Calculated properties

compound & symmetry & theory & atomic volume [Å³/atom] & experiment \\
\hline
monoclinic K3O6Os & P2_1, monoclinic & r2SCAN & 16.6 & - \\
orthorhombic Ga4Ir4Sm3 & Immm, orthorhombic & PBE & 19.4 & - \\
hexagonal GeYbZn & P6_3/mmc, hexagonal & r2SCAN & 20.2 & - \\
orthorhombic BO4Ta & Pmn2_1, orthorhombic & r2SCAN & 12.8 & BO4Ta (I41/amd): volume 8.82 Å³/atom (diffraction) \\
InAl3Te6 & P1 & r2SCAN & 33.9 & - \\
cubic AgIrMg2 & Fm-3m, cubic & r2SCAN & 16.0 & - \\
trigonal HfI6Tl2 & P-3, trigonal & r2SCAN+rVV10 & 40.2 & - \\
cubic F6SrTi & Fm-3m, cubic & r2SCAN0 & 19.4 & - \\
rhombohedral Cr3O6V & R-3, rhombohedral & r2SCAN+U & 9.8 & - \\
tetragonal AlCs2F6Li & P4/mmm, tetragonal & r2SCAN & 16.0 & - \\
perovskite CaH3Rb & - & r2SCAN & 18.4 & volume 18.80 Å³/atom (diffraction) \\
tetragonal ClF3Ti & I4/m, tetragonal & r2SCAN+rVV10 & 16.9 & - \\
triclinic BiLiO2 & P1, triclinic & r2SCAN & 14.9 & BiLiO2 (Ibam): volume 14.51 Å³/atom (diffraction) \\
TlTbTe2 & R-3m & r2SCAN+rVV10 & 34.3 & - \\
triclinic BaIn2S6Sn & P1, triclinic & r2SCAN+rVV10 & 26.4 & - \\
monoclinic ordered ThSe0.5S1.5 & P2_1/m, monoclinic & rev-vdW-DF2 & 22.9 & - \\
monoclinic O2Si & Cc, monoclinic & r2SCAN & 15.0 & volume 14.74 Å³/atom (diffraction) \\
orthorhombic CoNa2O3 & Cmc2_1, orthorhombic & r2SCAN & 14.0 & - \\
chalcopyrite As2BeGe & - & r2SCAN & 19.8 & - \\
Heusler Co2MnSn & - & r2SCAN & 13.2 & volume 13.57 Å³/atom (diffraction) \\
BiSiS3 & P21/c & r2SCAN+rVV10 & 22.9 & - \\
AcFe5As3 & P21/m & r2SCAN & 17.2 & - \\
tetragonal Au2LiSn2Ti & I-42d, tetragonal & r2SCAN & 21.0 & - \\
cubic Cl6Cs2HgPd & Fm-3m, cubic & r2SCAN & 27.8 & Cl6Cs2HgPd (I4/mmm): volume 30.03 Å³/atom (diffraction) \\
CuScTi2S6 & R-3 & r2SCAN+rVV10 & 18.5 & - \\
LuIrH6 & R-3m & PBE & 8.3 & - \\
monoclinic CoKS2 & C2/c, monoclinic & r2SCAN & 23.9 & - \\
monoclinic BaNi3O6 & C2/m, monoclinic & r2SCAN+U & 13.0 & - \\
orthorhombic Lu2O5Ti & Pnma, orthorhombic & r2SCAN & 12.8 & - \\
beta-Ag3O4V & - & r2SCAN & 15.2 & Ag3O4V (C2/c): volume 14.55 Å³/atom (153 K, diffraction) \\
rhombohedral Ba3O8V2 & R-3m, rhombohedral & r2SCANh & 15.8 & volume 15.70 Å³/atom (diffraction) \\
SrCuSF & P4/nmm & HSE06 & 17.0 & volume 16.94 Å³/atom (diffraction) \\